Calculated properties

hexagonal Li$_{3}$Mg$_{3}$GaGe$_{2}$ (space group P$\bar{6}$2m, no. 189) by DFT (PBE) -> density 3.18 g cm⁻³, cohesive energy (E$_{coh}$) 2.41 eV atom⁻¹, density of states at the Fermi level 0.49 per eV per atom
tetragonal LiB$_{2}$H$_{7}$ (space group I$\bar{4}$, no. 82) by DFT (PBE) -> magnetization M 0.00 μB/atom
YPd3B2 (space group P6/mmm) by DFT (r2SCAN) -> cell volume per atom 13.8 A^3/atom
rock-salt CsH (space group Fm$\bar{3}$m, no. 225) by DFT (PBE) -> cell volume per atom 33.3 A^3/atom [experiment: volume = 32.40 Å³/atom (diffraction)]